Task: estimate the PBEsol+DMFT at 600 K with a fixed double counting, paramagnetic result for Zn$_{2}$CrN$_{3}$ (#36) (double counting: fixed, bands: pbesol, kelvin: 600).
Answer: paramagnet's gap by DMFT 0.0 eV, mass enhancement by DMFT 2.20, electronic heat capacity coefficient γ by DMFT, per formula unit 28.4 mJ/(mol K²), paramagnet's largest lasting local moment along one axis by DMFT 0.90 μB and largest instantaneous local moment along one axis by DMFT 1.91 μB

Task: estimate the r2SCAN result for SrHg (Pm-3m).
Answer: volume 31.2 Å³/atom
Experiment gives it a volume of 30.93 Å³/atom (diffraction).

Q: What does r2SCAN+rVV10 give for NiAs-type cobalt(II) selenide?
A: The density is 7.43 g/cm³, the cohesive energy is 4.08 eV/atom and the states at Fermi level is 0.497 per eV per atom.
In experiments on it, the density is 7.65 g/cm³ (288 to 298 K) and the cohesive energy is 721 kJ/mol (heats of formation).

Q: What does r2SCAN+U give for CdFe$_{4}$V$_{2}$O$_{12}$ (#160)?
A: The shear modulus is 40 GPa and the Young's modulus is 111 GPa.

Q: What does r2SCAN give for Li$_{3}$PdTe$_{2}$ (#71)?
A: The bulk modulus is 36 GPa.

Task: estimate the revTPSS result for Fe$_{4}$Co$_{9}$Be$_{3}$ (#123).
Answer: theoretical band gap 0.00 eV

Task: estimate the r2SCAN result for niobium diarsenide (NbAs$_{2}$) (#12).
Answer: density 7.38 g/cm³, energy above competing phases -79 meV/atom, cohesive energy 4.65 eV/atom and states at Fermi level 0.07 per eV per atom
In experiments on it, the density is 7.41 g/cm³ (monoclinic).

Q: What does r2SCAN give for Co$_{12}$Pt$_{4}$N$_{3}$ (#139)?
A: The bulk modulus is 236 GPa.